First-principles data

At the DFT (PBEsol) level, SnO2 (P3_221) shows a calculated lowest direct band-gap energy E_dir of 1.734 eV. Measurements on SnO2 (rutile, P42/mnm) find a band gap of 3.7 eV (0 K). At the Stillinger-Weber (force field) level, wurtzite CdTe (at 1 GPa) (remark: without LO-TO splitting) shows a maximum zone-center phonon frequency (no LO-TO splitting) of 208 cm⁻¹. Experiment gives CdTe (F-43m) at ambient pressure a highest zone-centre phonon of 141 cm⁻¹ (Raman scattering). According to DFT (PBE), α-Ta2C (P-3m1) has a volume per atom of 13.9 Å³/atom. In experiments on it, the volume is 13.77 Å³/atom (293 K, diffraction). According to DFT (PBEsol), Al2Ga3InN6 (Pm) (-1% uniaxial strain along [010]) has a strain-induced change in total energy of 0.986 meV atom⁻¹ and a stress along the uniaxial loading direction (positive for tension) of -2.627 GPa. At the DFT (PBEsol) level, PbTiBa2O6 (Fm-3m) shows a calculated electronic band gap of 1.50 eV. At the SevenNet-l3i5 (machine-learned potential) level, Al2BiLaO6 (R32) shows a lowest zone-centre optic mode frequency (negative when imaginary) of -89.09 cm⁻¹. According to PET-OMAD-S (machine-learned potential), chalcopyrite CdSnP2 (I-42d) has an incompressibility of 61 GPa. At the DFT (PBEsol) level, Zn2TlNaF6 (Pmm2) (at 7.5 GPa) shows a lattice constant a of 3.953 Å, a unit-cell parameter b of 7.895 Å, a unit cell dimension c of 3.959 Å, a density of 6.345 g/cm3, a mean nearest-neighbour distance of 2.106 Å and a shortest Tl–neighbor distance in the first coordination shell of 2.790 Å.